Computed values

Calculations on SrZn3Ga (I4mm) with DFT-PBEsol yield a V/N of 19.6 Å3/atom.
With HSE06+D3, we obtain for carbonyl sulfide (COS) (R3m) (pressurized to 3 GPa) (remark: without LO-TO splitting) a maximum zone-center phonon frequency (no LO-TO splitting) of 2094 cm^-1. Experimentally, COS (R3m) has a highest zone-centre phonon of 2004 cm⁻¹ (film, 65 K, infrared transmission at normal incidence).
Calculations on the tungsten vanadium oxide W2VO6 (P42/mnm) with DFT-r2SCAN yield a ΔEf of -2.31 eV atom⁻¹.
Calculations on Ag2CdGeSe3Te (Cm) (-1% strain applied along the [100] axis) with SOGGA yield a V/N of 26.5 Å3/atom.
Calculations on ilmenite cadmium metastannate (R-3) (+2.4% [1-100] uniaxial strain, lateral dimensions fixed) with evGW@r2SCAN yield a computed band-gap energy of 2.77 eV. In experiments on unstrained CdSnO3 (ilmenite, R-3), the band gap is 3.07 eV.
Calculations on B2S2O9 (C2) with HSE06+D3 yield an a-axis lattice constant of 7.771 angstrom, a lattice constant b of 4.191 angstrom, a c-axis length of 8.660 angstrom, a density of 2.714 g/cc, a mean nearest-neighbour (NN) spacing of 1.434 angstrom and a β (conventional cell) of 94.44 degrees. In experiments on it, a = 7.76, b = 4.166, c = 8.613 Å (quoted from Logemann and Wickleder, on the paper's own axes).
Calculations on yttrium tantalate (YTaO4) (Cmc21) (+3% strain applied along the [001] axis) with DFT-PBEsol yield a V/N of 13.3 Å3/atom. Measurements on unstrained YTaO4 (P2/c) find a volume of 12.21 Å³/atom (diffraction).
With DFT-PBEsol, we obtain for calcium hexafluorotitanate (CaTiF6) (Fm-3m) (+2% biaxial strain parallel to (001), zero out-of-plane strain) (remark: doubtful) a harmonic mean of the directional hole effective masses of 5.042 m₀.
With OFR2, we obtain for the uranium iron sulfide UFeS3 (Cmcm) (+1.6% strain applied along the [001] axis) a mean density of states in a window of roughly ±0.2 eV centred on EF of 0.664 states/eV per atom, a spin polarization P close to the Fermi level of 98.01 % and a maximum atom-resolved spin moment of 1.911 μB.
With DFT-r2SCAN, we obtain for zirconium monogermanide (ZrGe) (F-43m) a ΔEf of 0.11 eV atom⁻¹.
Calculations on C6H8Cl2N2Pd (P2/c) (+2% biaxial strain parallel to (010), zero out-of-plane strain) with r2SCAN+rVV10 (remark: doubtful) yield a harmonic mean of the directional hole effective masses of 1.219 m₀.
Calculations on BaMgNH (P63mc) with DFT-PBEsol yield a median photon energy of the optical transitions of 4.229 eV.
Calculations on Pb3CdS2Se2 (R3m) (-0.75% biaxial strain in the (11-20) plane) with DFT-r2SCAN yield a V/N of 26.1 Å3/atom.
Calculations on a sheet of SnMgSSe (in-plane εxx = εyy = +1.5%) with DFT-PBEsol yield a harmonic mean of the directional hole effective masses of 1.288 m₀, an energy relative to the unstrained structure of 4.104 meV/atom and an avg. in-plane σ2D (tension > 0) of 1.353 N/m.
Calculations on PdNi2Ge4 (R-3m) with GAM yield a ΔEf of -0.16 eV atom⁻¹.
With DFT-PBEsol, we obtain for BaSrZnLaTe4 (P2/m) a bulk elastic modulus of 37 GPa.